Calculated properties

- Ni3Sn2 in R-3m: r²SCAN unit-cell parameter a 5.219 Å, c 19.56 Å, ρ_calc 8.930 g/cm^3, avg. NN distance rNN 2.549 Å, min. internuclear distance 2.517 Å
- Sr2Zn4Ga3Ge in C222: r²SCAN unit-cell parameter a 6.139 Å, b-axis lattice constant 6.141 Å, c 10.75 Å
- ordered Cs1.5K0.5AgSb in Pm: r²SCAN unit-cell parameter a 6.767 Å, b-axis lattice constant 6.659 Å, c 7.519 Å
- MnAl (manganese aluminum) in P4/mmm, Ni-on-Mn substitution (Ni_Mn), 6.25% Ni: GGA-PBEsol unit-cell parameter a 2.735 Å, c 3.382 Å, ⟨d⟩ from the doped site to its 12 NNs 2.616 Å, relative change in volume per atom -0.885 %
- rutile titanium dioxide, La-on-Ti substitution (La_Ti), 25% La: r²SCAN unit-cell parameter a 4.966 Å, c 3.317 Å, ⟨d⟩ from the doped site to its 6 NNs 2.412 Å, relative change in volume per atom 28.20 %
- W3GeSi5 in Fmm2, As-on-Si substitution (As_Si) (next to 1 Ge, 4 Si and 5 W), 1 in 15: r²SCAN unit-cell parameter a 4.584 Å, b-axis lattice constant 13.75 Å, c 7.889 Å, ⟨d⟩ from the doped site to its 10 NNs 2.666 Å, relative change in volume per atom 0.941 %
- hexagonal magnesium boron nitride, Ge-on-N substitution (Ge_N) (4-fold site), 1 in 18: r²SCAN unit-cell parameter a 3.568 Å, c 16.33 Å, average distance from the dopant site to its nearest neighbor 1.888 Å, relative change in volume per atom 4.333 %
- Ba2LaRuO6 in R-3, Cl-on-O substitution (Cl_O), 1 in 18: r²SCAN (remark: not the ground state) unit-cell parameter a 6.147 Å, c 14.96 Å, average distance from the dopant site to its nearest neighbor 2.420 Å, relative change in volume per atom 3.345 %
- Mo3S5Se in P3m1, Bi-on-Mo substitution (Bi_Mo) (site 2 of 3), 1 in 12: r²SCAN+rVV10 unit-cell parameter a 3.264 Å, c 18.60 Å, ⟨d⟩ from the doped site to its 6 NNs 2.608 Å, relative change in volume per atom 3.462 %
- ScHfPt in Pnma, Fe substituting for Pt, 1 in 8: r²SCAN unit-cell parameter a 6.628 Å, b-axis lattice constant 4.562 Å, c 8.011 Å, ⟨d⟩ from the doped site to its 9 NNs 2.839 Å, relative change in volume per atom -1.341 %
- Ru4NiAl5 in P4/mmm: r²SCAN unit-cell parameter a 2.980 Å, c 14.64 Å
- Sn2TiO4 in P42/mbc: GGA-PBEsol unit-cell parameter a 8.475 Å, c 5.918 Å [measured: a = 8.492, c = 5.923 Å (X-ray diffraction)]
- L12 Pt3Ag in Pm-3m, Al-on-Pt substitution (Al_Pt), 1 in 24: r²SCAN unit-cell parameter a 3.968 Å, ⟨d⟩ from the doped site to its 12 NNs 2.768 Å, relative change in volume per atom -0.254 %
- Tl3CO3F in P63/m, Si-on-C substitution (Si_C), 1 in 4: r²SCAN unit-cell parameter a 7.598 Å, c 6.019 Å, ⟨d⟩ from the doped site to its 3 NNs 1.571 Å, relative change in volume per atom 2.337 %
- LaVO4 (lanthanum vanadate) in P21/c, Ti-on-La substitution (Ti_La), 1 in 4: GGA-PBEsol unit-cell parameter a 6.564 Å, b-axis lattice constant 7.471 Å, c 7.917 Å, ⟨d⟩ from the doped site to its 9 NNs 2.522 Å, relative change in volume per atom -1.969 %
- Hf4MoC3N2 in R-3m, O-on-N substitution (O_N), 1 in 6: r²SCAN unit-cell parameter a 3.223 Å, c 39.10 Å, ⟨d⟩ from the doped site to its 6 NNs 2.377 Å, relative change in volume per atom 0.245 %
- Zr7C3N4 in Cm, As-on-N substitution (As_N) (site 2 of 4), 1 in 12: r²SCAN unit-cell parameter a 5.743 Å, b-axis lattice constant 3.316 Å, c 19.07 Å, ⟨d⟩ from the doped site to its 6 NNs 2.557 Å, relative change in volume per atom 3.157 %
- VFe2Pt3 in P4/mmm: GGA-PBEsol unit-cell parameter a 2.686 Å, c 11.23 Å, ρ_calc 15.33 g/cm^3, avg. NN distance rNN 2.656 Å, mean bond length at the Pt site for 12-fold coordination 2.673 Å
- CsLi2BiBr6 in R-3, Ti-on-Bi substitution (Ti_Bi), 1 in 4: r²SCAN unit-cell parameter a 6.947 Å, c 26.19 Å, ⟨d⟩ from the doped site to its 6 NNs 2.608 Å, relative change in volume per atom -2.309 %
- ordered PtS1.5Se0.5 in Cm: HSE06+D3 unit-cell parameter a 12.06 Å, b-axis lattice constant 3.576 Å, c 6.193 Å, ρ_calc 8.181 g/cm^3, avg. NN distance rNN 2.388 Å, β (conventional cell) 120.8 deg
- YCr2O6 in P-31m, Mn-on-Cr substitution (Mn_Cr), 1 in 6: r²SCAN unit-cell parameter a 4.924 Å, c 4.814 Å, ⟨d⟩ from the doped site to its 6 NNs 1.873 Å, relative change in volume per atom -0.097 %
- L12 TiAl3 in Pm-3m, Ir substituting for Ti, 11.1% Ir: r²SCAN unit-cell parameter a 3.949 Å, ⟨d⟩ from the doped site to its 12 NNs 2.735 Å, relative change in volume per atom -0.506 %
- cubic BaFeO3 in Pm-3m, Lu substituting for Ba, 1 in 8: GGA-PBEsol unit-cell parameter a 3.870 Å, ⟨d⟩ from the doped site to its 12 NNs 2.641 Å, relative change in volume per atom -1.637 %
- Ni3AuInBi in P3m1, Pb-on-In substitution (Pb_In), 1 in 6: r²SCAN unit-cell parameter a 4.459 Å, c 5.470 Å, ⟨d⟩ from the doped site to its 11 NNs 2.833 Å, relative change in volume per atom 0.834 %